Calculations on NbO2 (space group #225) with DFT (r2SCAN) yield a V/N of 10.2 Å^3/atom. In the lab, NbO2 (I41/a) shows a volume of 11.68 Å³/atom (diffraction).
With DFT (PBEsol), we obtain for ScPd2Li (space group #225) a V/N of 15.4 Å^3/atom.
With HSE06+D3, we obtain for ZrTiSnS6 (space group #148) (R-3 atomic arrangement with 0% mixed pairs) a V/N of 22.2 Å^3/atom.
With hybrid DFT (HSE06), we obtain for Hf4N3 (space group #12) ((001)-plane biaxial strain: -3%) a V/N of 12.7 Å^3/atom.